Simulation summary

formula, symmetry, functional, calculated energy band gap [eV], measured
KLuBeSe3, "Cmcm, orthorhombic", HSE06 hybrid DFT, 2.94, -
Li2ZrN2, "P-3m1, trigonal", HSE06 hybrid DFT, 2.77, -
Na3Ag3MgBr8, "R-3m, rhombohedral", r²SCAN+rVV10, 3.02, -
LaSe2, "P21/c, monoclinic", HSE06 hybrid DFT, 0.67, "LaSe2 (P21/c): band gap = 1.06 eV (film, optical transmission)"